Crystal	Space group	System	observed	Theory	Remark	Result
SnSiO4	Cmmm	+1.5% biaxial strain in the (010) plane, other dimensions held	-	DFT (PBEsol)	without LO-TO splitting	top optical phonon 794 cm-1
tetragonal SrPbTi2O6	I-42m, tetragonal	-	-	MACE-MPA-0 (machine-learned potential)	-	volume 12 Å³/atom
trigonal gold dialuminide	P-3m1, trigonal	-	AuAl2 (fcc, Fm-3m): density = 7.71 g/cm³ (X-ray density from lattice constant)	DFT (PBEsol)	-	density 8.324 g/cm³; mean distance to the nearest neighbour 2.667 Å; lattice constant a 3.069 Å; lattice constant c 6.136 Å; mean distance from the Al site to its 12 nearest neighbours 2.898 Å
cubic CsRbTiCl6	F-43m, cubic	-	-	SevenNet-0 (machine-learned potential)	-	volume 32 Å³/atom
CaNi2P2	I4/mmm	on the lattice of LaNi2P2	-	DFT (PBEsol)	-	density of states within about 0.2 eV of the Fermi level 0.472 states/eV per atom; Drude plasma energy (mean over directions) 4.497 eV; Drude plasma energy (in the basal plane) 4.217 eV; Drude plasma energy (along c) 5.010 eV; resistivity times mean free path, ρλ (mean over directions) 12.76 10⁻¹⁶ Ω m²; resistivity times mean free path, ρλ (in the basal plane) 14.04 10⁻¹⁶ Ω m²
rhombohedral EuCu5In	R-3m, rhombohedral	-	-	PBE+U	-	net moment 1.0 μB/atom
trigonal Ag2CuClBr2	P3m1, trigonal	-	-	DFT (PBE)	doubtful: the gap is so narrow that the bands may be inverted	hole mass (harmonic mean over directions) 1.116 m_e
tetragonal Sr2TiSnO6	P4/mmm, tetragonal	at 7.5 GPa	-	DFT (PBEsol)	-	volume 12 Å³/atom
ZrTaCSi	R3m	at 6 GPa	-	DFT (PBE)	-	density of states within about 0.2 eV of the Fermi level 0.626 states/eV per atom; mean Fermi velocity 4.167 10⁵ m/s
kesterite-type copper zinc tin selenide	-	-2.25% uniaxial strain along [001]	-	DFT (PBEsol)	-	energy relative to the unstrained cell 1.382 meV/atom; uniaxial stress, positive in tension -0.816 GPa
NiTiO3	R3c	-2% biaxial strain in the (0001) plane	-	rigid-ion Morse (force field)	-	energy relative to the unstrained cell 10.72 meV/atom; mean in-plane stress, positive in tension -8.652 GPa
Cu2ZnGeTe4	I-42m	+3% uniaxial strain along [001]	-	DFT-LDA	-	volume 26 Å³/atom
orthorhombic HfTiN	Cmmm, orthorhombic	-1.5% uniaxial strain along [100], other dimensions held	-	r2SCAN meta-GGA	-	density of states within about 0.2 eV of the Fermi level 0.423 states/eV per atom; energy relative to the unstrained cell 3.869 meV/atom; uniaxial stress, positive in tension -5.976 GPa
elemental bismuth-IV	-	+1% biaxial strain in the (100) plane	unstrained Bi (R-3m): volume = 35.39 Å³/atom (diffraction)	DFT (PBEsol)	-	volume 31 Å³/atom
PbCdSSe	R3m	at 4 GPa	-	LDA (VWN)	-	calculated smallest direct gap 0.813 eV
cubic Li3Mg	Fm-3m, cubic	-	-	DFT (PBE)	-	volume 20 Å³/atom
β-quartz silicon(IV) oxide	-	+1.5% uniaxial strain along [1-100]	unstrained SiO2 (P6222): volume = 13.23 Å³/atom (diffraction)	non-SCC DFTB (tight binding)	-	volume 13 Å³/atom
orthorhombic ErRe2Fe10	Immm, orthorhombic	-	-	DFT (PBE)	-	energy of formation 0.0 eV/atom
Li3In	I4/mmm	at 6 GPa	-	DFT (PBEsol)	-	density of states within about 0.2 eV of the Fermi level 0.351 states/eV per atom; mean Fermi velocity 9.089 10⁵ m/s
orthorhombic Zr3Ti4N7	Immm, orthorhombic	-	-	PET-OMat-S (machine-learned potential)	-	lowest optical phonon at the zone centre (negative if imaginary) 108.5 cm⁻¹
body-centered cubic titanium	-	-	shear modulus = 15.3 GPa (β (bcc), 1273 K, average computed from measured single-crystal constants); Ti (P63/mmc): Poisson's ratio = 0.321 (293 K); Ti (α, hcp, P63/mmc): Young's modulus = 116 GPa (annealed)	MEAM (force field)	doubtful: the cell is unstable against strain in DFT	shear modulus (Hill average) 38.12 GPa; Young's modulus (Hill average) 102.9 GPa; Poisson's ratio (Hill average) 0.350
cubic LiPdCd2	Fm-3m, cubic	at 5 GPa	-	rev-vdW-DF2	-	bulk modulus 104 GPa
Zn3CdSn2O8	Pm	-	-	DFT (PBEsol)	-	volume 12 Å³/atom
Ti3VO8	Cm	-	-	DFT (PBEsol)	-	bulk modulus 195 GPa